When beta-Si3N4 (relaxed from P63) is calculated with PET-OMAD-S (machine-learned potential), the K0 is 236 GPa. In the lab, it shows a bulk modulus of 270 GPa (equation of state). When CaPb2AsBi in P3m1 is calculated with revPBE, the calculated bandgap is 0.00 eV. When tetragonal ScHf2TaO8 in #82 (ε_biax = +2% in the (001) plane) is calculated with GGA-PBEsol, the calculated bandgap is 3.60 eV. When SnNbGe2 in P-4m2 is calculated with RPBE (remark: without LO-TO splitting), the top zone-centre optical mode is 251 cm⁻¹. When Al8As7Sb in Pmm2 is calculated with PET-OMat-S (machine-learned potential), the θD from elastic constants is 365.9 K. When rhombohedral Li2Ni3Ga in #166 (ε_biax = +2% in the (10-10) plane) is calculated with GGA-PBEsol (remark: doubtful), the E_strained − E_unstrained is 6.166 meV atom⁻¹. When tetragonal MgZnO2 in #99 is calculated with HSE06@PBE, the calculated bandgap is 3.79 eV. In the lab, Mg0.5Zn0.5O (alloy) shows a band gap of 4.5 eV (film, metastable solid solution). When tetragonal Ba2TiMoO6 in #123 is calculated with GGA-PBE, the cell volume per atom is 13.3 Å³ per atom. We ran GGA-PBEsol on Sc2InAlO6 in R3 (+2% biaxial strain in the (0001) plane) and found that its average electron effective mass is 0.48 m_0. When monoclinic MnSiCO in #8 (ε_biax = -0.75% in the (001) plane) is calculated with MACE-MPA-0 (machine-learned potential), the cell volume per atom is 11.8 Å³ per atom. When K2NiF4-type Sr2SnO4 in #139 (ε_biax = +2.4% in the (100) plane) is calculated with GGA-PBEsol (remark: without LO-TO splitting), the top zone-centre optical mode is 737 cm⁻¹. When NiAl2 in Fm-3m is calculated with r²SCAN, the formation energy per atom is -0.46 eV per atom. We ran GGA-PBEsol on CaCu5-type LaCo5 in #191 (pressurized to 12 GPa) and found that its (V − V0)/V0 is -6.755 %. When Ca2CuCo2O5 in C2 is calculated with r²SCAN, the net magnetic moment μ is 0.61 μ_B/atom. We ran LDA on cubic La3Tl in #221 (ε_biax = +1.2% in the (001) plane) and found that its density of electronic states g(E) within roughly 0.2 eV on either side of the Fermi level is 1.439 states/eV per atom and its Fermi velocity averaged over the Fermi surface is 2.651 10⁵ m/s. We ran MACE-MPA-0 (machine-learned potential) on K3NaCrCl6 in R-3m (at 2 GPa) and found that its cell volume per atom is 27.1 Å³ per atom. When monoclinic W4S5Se3 in #6 (25% unlike-species pairs, Pm ordering) is calculated with PBE+D3(BJ), the formation energy per atom is -0.81 eV per atom. We ran HSE06+D3(BJ) on HfTiO4 in P-4m2 (on the lattice of HfZrO4) and found that its calculated bandgap is 3.57 eV. When HfTiO4 (orthorhombic, Pbcn) is measured, the optical gap is 3.42 eV (film, annealed, indirect allowed transition, XPS Hf:Ti 0.38:0.62, optical absorption). We ran GGA-PBE on tetragonal YInAlN3 in #107 and found that its average electron effective mass is 0.12 m_0. When SnReS4 in P3m1 is calculated with LDA (VWN), the density of electronic states g(E) within roughly 0.2 eV on either side of the Fermi level is 0.532 states/eV per atom, the spin polarisation of the electronic states near the Fermi level is 45.21 % and the maximum local spin moment is 0.523 μ_B. We ran PBE+D3(BJ) on trigonal TiSnSe4 in #156 (+2.25% strain along [0001], no Poisson relaxation) and found that its average nearest-neighbor distance ⟨dNN⟩ is 2.639 Å, its shortest bond length from Ti to its first coordination sphere is 2.587 Å and its first-shell Ti bond distance (max.) is 2.594 Å. When SrO in Fm-3m (on the lattice of BaO) is calculated with GLLB-SC, the average electron effective mass is 0.40 m_0. Experimentally, unstrained SrO (phase not stated) has an electron mass of 0.54 m_e (600 to 700 K, Hall mobility). We ran LDA on tetragonal TiNb2N3 in #139 and found that its density of electronic states g(E) within roughly 0.2 eV on either side of the Fermi level is 0.493 states/eV per atom. When monoclinic Ti2V2Si3Pd in #6 (uniaxially strained by -1% along [001]) is calculated with r²SCAN, the density of electronic states g(E) within roughly 0.2 eV on either side of the Fermi level is 0.699 states/eV per atom, the E_strained − E_unstrained is 0.664 meV atom⁻¹ and the uniaxial stress (tension positive) is -1.341 GPa. We ran rigid-ion Morse (force field) on rhombohedral Sn3SiO8 in #148 (uniaxially strained by +1% along [11-20]) and found that its cell volume per atom is 10.3 Å³ per atom. We ran PET-OMat-S (machine-learned potential) on monoclinic Co2GeSi in #4 and found that its formation energy per atom is -0.38 eV per atom. We ran HSE03 on Hf2ZrGeO8 in C222 and found that its calculated minimum direct energy gap is 5.438 eV. When monoclinic Sn3Si3N8 in #6 (ε_biax = +1.2% in the (010) plane) is calculated with LDA (remark: doubtful), the directional harmonic mean hole mass ⟨1/mh*⟩⁻¹ is 1.982 m_0. We ran r²SCAN on tetragonal Pb2ZrTiO6 in #99 (uniaxially strained by +1.5% along [100]) and found that its calculated bandgap is 2.04 eV. When an atomically thin sheet of MoSe2 is calculated with LDA, the CBM depth below vacuum is 3.76 eV. When scacchite (MnCl2) in #166 is calculated with r2SCAN+rVV10 (remark: not the ground state), the Hill shear modulus is 12.99 GPa, the Young's modulus (Voigt–Reuss–Hill average) is 33.13 GPa, the c11 is 69.52 GPa, the c12 is 22.28 GPa, the c13 is 10.31 GPa and the c33 is 26.10 GPa. We ran HSEsol on an atomically thin sheet of SnGeO2 (uniaxial strain of -1.2% parallel to the shortest primitive vector) and found that its CBM depth below vacuum is 2.32 eV.